DFT-r2SCAN gives a Nb<sub>2</sub>Si(101) slab (I4/mcm) an electron work function of 3.84 eV.

DFT-r2SCAN predicts that Zn<sub>2</sub>Ti<sub>5</sub>N<sub>3</sub> (R-3m) has an average volume per atom of 12.3 Å³ per atom.

DFT-r2SCAN predicts that MnRuSn (C2/m) (remark: the magnetic order is undecided) has a total magnetic moment per atom of 0.74 μB per atom.

r2SCAN+D4 gives Cu<sub>2</sub>SiSe<sub>3</sub> (Cc) a total magnetic moment per atom of 0.00 μB per atom.

DFT-r2SCAN predicts that CdInCrS<sub>4</sub> (Imma) has an average volume per atom of 21.3 Å³ per atom.

r2SCAN+U gives Na<sub>2</sub>Ni<sub>7</sub>O<sub>14</sub> (P-1) a calculated band gap of 0.74 eV.

DFT-r2SCAN predicts that Li<sub>2</sub>CdGeO<sub>4</sub> (Pmn2<sub>1</sub>) has a modulus of rigidity of 37 GPa and a Young's modulus of 97 GPa.

Boltzmann equation in r2SCAN, with Hf's mass set to 91.2 predicts that HfZrO4 (P21/c) (temperature: 300, grain: 20, mass of: Hf, mass: 91.2) has an orientationally averaged lattice thermal conductivity κ<sub>lat</sub> with boundary scattering in 20 nm grains and the mass of one element changed (r²SCAN-BTE, T = 300 K) of 7.36 W/mK.

In the lab, BeF2 (P3121) shows a volume of 11.21 Å³/atom (100 K, diffraction). AFQMC on the volume (with the RPA's size correction) predicts that alpha-quartz BeF<sub>2</sub> (P3<sub>1</sub>21) has an equilibrium volume V<sub>0</sub> from auxiliary-field QMC of 11.06 Å³ per atom and an AFQMC volume correction of 2.1 %.

G0W0 with the Bethe-Salpeter equation (from r2SCAN) gives SrHf(BO<sub>3</sub>)<sub>2</sub> (R-3) (remark: estimated for the indirect exciton, with the direct one at 7.04 eV) a calculated optical bandgap at the G0W0/BSE level of 6.92 eV.

r2SCAN+U predicts that the (201) surface of CaCo2O4 (Pmmn) (no spin) has an ionization potential (IP) of 5.27 eV.

DFT-HSE06 gives Mg3Al2N4 (C2/c) a calculated band gap of 4.10 eV.

Measurements on K2Al2Sb2O7 (P-3m1) find a volume of 17.00 Å³/atom (293 K, diffraction). DFT-HSE06 predicts that K<sub>2</sub>Al<sub>2</sub>Sb<sub>2</sub>O<sub>7</sub> (P-3m1) has an average volume per atom of 17.4 Å³ per atom.

a switching path (energies and Berry phases in r2SCAN+rVV10) gives GaAlO<sub>3</sub> (Pna2<sub>1</sub>) an intrinsic coercive field of 401.1 MV/cm.

r2SCAN+rVV10 predicts that an YSbTe(102) slab (Pnma) has an E<sub>surf</sub> of 0.76 J m⁻².

revTPSS predicts that tetragonal Cr<sub>2</sub>B has a formation energy per atom of -0.41 eV/atom.

DFT-r2SCAN gives an InAl<sub>2</sub>F<sub>9</sub>(10-14) slab (P-3c1) an E<sub>surf</sub> of 1.04 J m⁻².

DFT-r2SCAN gives V<sub>3</sub>Zn (Pm-3n) a max. atomic moment of 1.17 μB, a magnetization of 0.00 T, a magnitude of the spin polarisation of the Fermi-level density of states of 0.00 % and a magnetic energy difference ΔE = E<sub>other</sub> − E<sub>FM</sub> (lowest-energy other order) of -17 meV per magnetic atom.

r2SCAN, by a search for non-collinear orders gives Cu<sub>3</sub>Nb<sub>2</sub>O<sub>8</sub> (P-1) a net magnetic moment (non-collinear calculation) of 0.00 μB per formula unit.

r2SCAN+rVV10 gives CdSiP<sub>2</sub> (I-42d) a max. principal κ<sub>L</sub> (300 K, BTE, r2SCAN) of 13.22 W/mK and a gain in phonon thermal conductivity at room temperature on removing isotope scattering (r2SCAN with a dispersion correction) of 2.9 %.

r2SCANh predicts that Na<sub>2</sub>Nb<sub>4</sub>O<sub>11</sub> (R3c) has an ε<sub>s</sub> of 83.5.

Boltzmann equation in r2SCAN predicts that TiSn<sub>2</sub>O<sub>4</sub> (P4<sub>2</sub>/mbc) has a relative coherence contribution to the lattice thermal conductivity at room temperature (BTE, r2SCAN) of 17.05 %, a lattice thermal conductivity anisotropy ratio κ<sub>max</sub>/κ<sub>min</sub> at room temperature (BTE, r2SCAN) of 2.67, a lattice contribution to the thermal conductivity along the least conducting axis at room temperature, calculated by solving the BTE with the r²SCAN functional of 2.13 W/mK, a r2SCAN Boltzmann-equation mean phonon linewidth relative to frequency at room temperature of 5.79 %, a Tr(κ<sub>L</sub>)/3 at room temperature from DFT (r2SCAN) and the Boltzmann transport equation of 3.32 W/mK and an average lattice thermal conductivity at room temperature for a grain size of 20 nm (r2SCAN) of 1.98 W/mK.

DFT-r2SCAN gives MoZn<sub>3</sub> (Pm-3m) a r.m.s. velocity on the Fermi surface of 6.19 10⁵ m/s, a plasma frequency ω<sub>p</sub> along a of 4.02 eV, a plasma frequency along the b axis of 4.02 eV and a ħω_p,c of 4.02 eV.

DFT-r2SCAN gives CePtGa<sub>4</sub> (Cmcm) (remark: the magnetic order is undecided) a max. atomic moment of 0.90 μB, a magnetization of 0.00 T, a magnitude of the spin polarisation of the Fermi-level density of states of 0.00 % and a magnetic energy difference ΔE = E<sub>other</sub> − E<sub>FM</sub> (lowest-energy other order) of 0.0 meV per magnetic atom.

DFT-r2SCAN gives a SmPdSb<sub>2</sub>(101) slab (P4/nmm) an electron work function of 4.56 eV.

DFT-r2SCAN gives an Er<sub>5</sub>Pt<sub>2</sub>Tl<sub>4</sub>(130) slab (Pbam) an electron work function of 3.90 eV.

perturbation theory (r2SCAN) gives Cu3Ga3Te4Se2 (C2) an electronic contribution to the dielectric constant as entered in AMSET of 11.0.

In the lab, SnSe (Pnma) shows a refractive index of 3.595 (long-wavelength limit, n infinity). r2SCAN, on the structure from r2SCAN+rVV10, of the electrons alone, at long wavelengths gives orthorhombic SnSe (Pnma) an index of refraction computed with r²SCAN of 3.877 and a Δn (r2SCAN) of 0.259.

DFT-HSE06 predicts that Li<sub>2</sub>Cr<sub>2</sub>(PO<sub>4</sub>)<sub>3</sub> (P-1) has a calculated band gap of 0.88 eV.

DFT-r2SCAN predicts that Fe3Al2B2 (Cmmm) has a volumetric mass density of 5.77 g/cc, an energy relative to competing phases of 29 meV/atom, a cohesive energy of the solid of 5.06 eV/atom and an electronic DOS g(E<sub>F</sub>) of 0.34 per eV per atom.

r2SCAN+rVV10 gives a Fe<sub>5</sub>B<sub>2</sub>(061) slab (Cmmm) an E<sub>surf</sub> of 3.00 J m⁻².

DFT-r2SCAN gives Ti<sub>2</sub>BN (Cmcm) an electrical resistivity of a square nanowire 8 nm wide at room temperature (r2SCAN, with any SOC correction) of 37.7 micro-ohm cm, an electron Drude lifetime τ<sub>D</sub> at room temperature from r2SCAN, with spin–orbit correction if any of 12.1 fs, an electrical resistivity due to phonon scattering at 77 K in the Ziman approximation, using r2SCAN with any correction for spin-orbit interaction of 1.93 micro-ohm cm, a plasma energy ħω_p calculated with r2SCAN, including any SOC shift of 3.77 eV, a temperature coefficient of the phonon-limited resistivity at room temperature (r2SCAN, with any spin-orbit correction) of 0.453 % per K and a r2SCAN electrical resistivity anisotropy ratio (max/min, including any SOC correction) of 1.38.